cubic FeCaSrBaO6 in F-43m, point defect K_{Ca}, sublattice concentration 1/4 | PBEsol+DMFT | maximum dynamically screened moment of a d shell in the paramagnetic state: 2.862 μB | highest instantaneous on-site magnetic moment of the d electrons: 3.129 μB
tetragonal TiCeGe in I4/mmm | GGA-PBEsol | unit-cell parameter a: 3.984 Å | cell length c: 15.75 Å | ρ: 6.927 g/cm^3 | average nearest-neighbor distance: 2.798 Å | minimum interatomic distance: 2.704 Å [experimental value: a = 4.149, c = 15.909 Å (polycrystal, X-ray powder diffraction)]
rock-salt HfN in Fm-3m | r2SCAN meta-GGA | average DOS within approximately ±0.4 eV of the Fermi level: 0.277 states/eV per atom
cubic InAgLaMg in F-43m, (110) face, 10.3 Å thick | GGA-PBEsol | surface energy: 0.91 J/m^2